formula & space group & case & functional & computed band gap [eV] & lab value \\
\hline
hexagonal MoN (molybdenum mononitride) & P6$_{3}$/mmc, no. 194 & under uniaxial strain of +1.5% in the [0001] direction, other dimensions fixed & MS2 & 0.00 & unstrained MoN (P63mc): band gap 0 eV (a metal, no gap) \\